Computed values

Q: What does r2SCAN+rVV10 give for Th2Sb2AsS (P4/nmm)?
A: The volume is 26 Å³ per atom.

Task: estimate the PBEsol, from the optical spectrum result for CdTaS2 (No. 194) (wavelength: 633, thickness: 200).
Answer: ωp,intra 4.06 eV

Task: estimate the r²SCAN result for Na2Tl (No. 164).
Answer: ΔEf -0.1 eV atom⁻¹

Q: What does PBEsol, at 300 K with vibrations give for B1 lithium fluoride?
A: The atomic volume at room temperature with phonon contributions (PBEsol) is 8.42 Å³ per atom.
In experiments on it, the volume is 8.17 Å³/atom (diffraction).

Task: estimate the HSE06 result for K2NbO3(OH) (Cc).
Answer: theoretical band gap Eg 3.4 eV

Q: What does r2SCAN, of the electrons alone, at long wavelengths give for KNaAl2Si2O8 (P1)?
A: The optical refractive index is 1.539 and the birefringence Δn is 0.009.

Q: What does r²SCAN give for r-BN (R3m)?
A: The theoretical density is 2.22 g/cm3, the formation energy ΔEcp relative to the most competing phases is -1241 meV atom⁻¹ and the E_coh per atom is 6.87 eV atom⁻¹.
Experiment gives BN (R3m) a density of 2.25 g/cm³ (rhombohedral). Experiment gives BN (cubic, F-43m) a cohesive energy of 309 kcal/mol (four-coordinate structure).

Task: estimate the HSE06 result for LiTl2YF6 (No. 225).
Answer: theoretical direct gap Eg^dir 5.49 eV

Q: What does r²SCAN give for Y3Sc2In3 (P63/mcm)?
A: The net magnetic moment μ is 0.1 μB per atom.

Q: What does r2SCAN+rVV10 give for CsBiF6 (R-3)?
A: The dn_avg/dP is 26.04 10⁻³ per GPa, the maximum M2 (longitudinal acoustic mode) is 21.7 10⁻¹⁵ s³/kg and the largest Brillouin scattering figure of merit n⁷p²/ρv is 153.6 10⁻⁹ m² s/kg.

Q: What does PBE give for Lu3H (No. 160)?
A: The maximum magnetic moment on an individual atom is 0.25 μ_B, the magnetization is 0.09 T, the abs((N_↑ − N_↓)/(N_↑ + N_↓)) at EF is 3 % and the energy advantage of parallel spin alignment over the best alternative arrangement is 2 meV per magnetic atom.

Q: What does vdW-DF-cx give for LiPdH (No. 123)?
A: The theoretical density is 6.40 g/cm3, the formation energy ΔEcp relative to the most competing phases is 3 meV atom⁻¹ and the DOS at the Fermi level is 0.18 per eV per atom.

Q: What does r2SCAN+rVV10 give for CsZnP (P4/nmm)?
A: The energy separation to the next band at the valence band maximum is 0.00 eV, the smallest vertical gap to the next band up among states near the conduction band edge is 1.10 eV, the minimum splitting between the top two valence bands near the VBM is 0.00 eV, the absolute CBM offset between spin channels is 0.00 eV, the absolute VBM offset between spin channels is 0.00 eV and the mean valence-band hole mass parallel to the layers is 0.36 m_e.

Q: What does r²SCAN give for matlockite (PbClF) (P4/nmm)?
A: The high-frequency dielectric constant is 4.29, the min. optical phonon freq. is 43 cm-1 and the maximum zone-center phonon frequency with LO-TO splitting is 352 cm-1.

Task: estimate the r2SCAN+rVV10 result for Cs3PdClF4 (No. 63).
Answer: ΔEf -2.4 eV atom⁻¹

Task: estimate the r²SCAN result for LiIrPtAl (No. 160).
Answer: volume 13 Å³ per atom